DFT results

DFT-PBE gives Na_Zr in hexagonal ordered Hf0.5Zr0.5 (P-6m2) (sublattice concentration 1/18) a ΔE_sub of 1.7 eV.
r2SCAN+rVV10 gives the (100) surface of tetragonal LaPd2Sb2 (P4/nmm) (t_film = 4.6 Å) (remark: doubtful: it includes the strain energy of another functional's geometry) a γ_surf of 0.9 J/m^2.
DFT-PBE predicts that the (0001) surface of hexagonal Mn3Sn (P6_3/mmc) (t_film = 4.3 Å) has an E_vac − EF of 4.3 eV.
PET-OMat-S (machine-learned potential) predicts that tetragonal germanium monotelluride (P4/nmm) has an average volume per atom of 27 Å³/atom. Experiment gives GeTe (Fm-3m) a volume of 27.27 Å³/atom (diffraction).
DFT-PBEsol gives triclinic ordered Sb2Se1.5Te1.5 (P-1) a length of lattice vector a of 4.139 Å, a length of lattice vector b of 7.122 Å and a unit cell dimension c of 10.21 Å.
DFT (LDA) predicts that the (110) surface of zinc-blende Si0.5Ge0.5 (5.9 Å layer with hydrogen surface passivation) has an ionisation energy of 4.8 eV.
DFT-PBEsol predicts that alpha-molybdenum digermanide has a length of lattice vector a of 6.323 Å, a length of lattice vector b of 3.434 Å and a unit cell dimension c of 8.550 Å. As measured, MoGe2 (Pnma) has a = 6.343, b = 3.451, c = 8.582 Å (diffraction, on the paper's own axes).
DFT-r2SCAN predicts that Si_Al (site 1 of 2) in D022 vanadium trialuminide (I4/mmm) (sublattice concentration 1/27) has a length of lattice vector a of 3.734 Å, a unit cell dimension c of 8.237 Å, a mean distance between the dopant and its 12 nearest neighbours of 2.714 Å and a change in average atomic volume of -0.567 %.
r2SCAN+D3(BJ) gives a sheet of WSSe (Cm) (3 layers) (remark: doubtful) a conduction band minimum below the vacuum level of 3.7 eV.
DFT (LDA) predicts that monoclinic bismuth disulfide (C2/m) has a calculated Eg of 0.8 eV. Experimentally, it has a band gap of 1.1 eV (monoclinic high-pressure phase, powder, UV-Vis-NIR spectroscopy).
PET-MAD-S 1.6 (machine-learned potential) gives PbCdF4 (R-3m) a single-crystal elastic constant C44 of 34.74 GPa and an isotropic Poisson ratio (VRH) of 0.380.
DFT-PBE gives the (110) surface of sphalerite zinc(II) selenide (t_film = 12.2 Å) an average nearest-neighbour interatomic distance of 2.444 Å, a vertical distance between the film's topmost and bottommost nuclei of 10.48 Å and a smallest interatomic separation of 2.416 Å.
rev-vdW-DF2 predicts that rhombohedral Zr3MoC4 (R-3m) has a density of states N(E) averaged over approximately EF ± 0.4 eV of 0.275 states/eV per atom.
HSE06@PBE predicts that the (010) surface of monoclinic zirconium dioxide (P2_1/c) (t_film = 10.4 Å) has a calculated Eg^dir of 3.471 eV. Measurements on bulk ZrO2 (monoclinic, P21/c) find a smallest direct gap of 5.3 eV (electron energy loss spectroscopy).
HSE06@PBE gives a nanosheet of rhombohedral ordered In0.5Ga0.5S0.5Se0.5 (R3m) (2L) a calculated Eg^dir of 1.976 eV.
DFT-PBE predicts that Sn2SiGeS8 (C2) has a calculated Eg of 1.7 eV.
LDA (VWN) predicts that As_Se (next to 3 Ti) in trigonal TiPtSe4 (P-3m1) (25% As-doped) has a density of states N(E) averaged over approximately EF ± 0.4 eV of 0.383 states/eV per atom.
HSE06@PBE predicts that a nanosheet of monoclinic BiSbSeTe2 (C2/m) (layer number N = 1) has a conduction band minimum below the vacuum level of 4.2 eV.
DFT-PBEsol gives Cd_Sn^{0} in hexagonal Na2CdSn (P6_3/mmc) (32-atom simulation cell) a calculated HOMO-LUMO gap of 0.000 eV.
rev-vdW-DF2 gives Cl substituting for Te in zinc-blende CdTe (F-43m) (1 in 16) a calculated widest band gap in the vicinity of the Fermi level of 0.418 eV and a calculated HOMO-LUMO gap of 0.000 eV. In experiments on undoped CdTe (F-43m), the band gap is 1.4 eV (298 K, direct).
HSE06@PBE gives the (100) surface of orthorhombic In2GaN3 (Cmc2_1) (t_film = 15.6 Å) a conduction band minimum below the vacuum level of 4.7 eV.
PBE+D3 predicts that the (110) surface of CsSrCl3 (Cmcm) (8.3 Å film) has a conduction band minimum below the vacuum level of 1.5 eV.
DFT-r2SCAN predicts that ScGe2NbO8 (I-4) has a calculated Eg of 3.4 eV.
DFT-r2SCAN gives Fe3Ag (Pm-3m) (remark: doubtful: it includes the strain energy of another functional's geometry) a formation enthalpy of 0.4 eV per atom.
DFT-PBEsol predicts that monoclinic InGa2Al3P6 (Cm) has a directional harmonic mean hole mass ⟨1/mh*⟩⁻¹ of 0.290 m_e.
DFT-PBEsol gives V substituting for Mo (site 1 of 2) in WMoSi4 (P2) (1 in 6) a calculated HOMO-LUMO gap of 0.000 eV.
DFT-PBE predicts that a (0001) film of Ag (about 14 Å thick, with Ni for the outermost Ag) (remark: doubtful) has a net magnetization of 0.2 μB per atom.
DFT-PBEsol gives tetragonal selenium monosulfide (P4/mmm) a ρ_calc of 4.819 g cm⁻³, an average nearest-neighbour interatomic distance of 2.643 Å, an avg. distance from Se to its 6 NNs of 2.675 Å and an avg. distance from S to its 6 NNs of 2.675 Å. In the lab, SeS (phase not stated) shows a density of 3.06 g/cm³ (273 K).
HSE06@PBE predicts that the (101) surface of scheelite hafnium germanate (t_film = 8.8 Å) has an ionisation energy of 7.5 eV.
DFT-PBE predicts that the (001) surface of monoclinic silver(I,III) oxide (t_film = 10.7 Å) has an E_vac − EF of 5.9 eV.
vdW-DF-cx predicts that C11b Hf2Cu ((001) biaxial strain, ε∥ = -0.8%) has a density of states N(E) averaged over approximately EF ± 0.4 eV of 0.578 states/eV per atom.
DFT-PBE predicts that the (010) surface of orthorhombic PdNiGeSi (Pmc2_1) (t_film = 12.1 Å) has an E_vac − EF of 4.3 eV.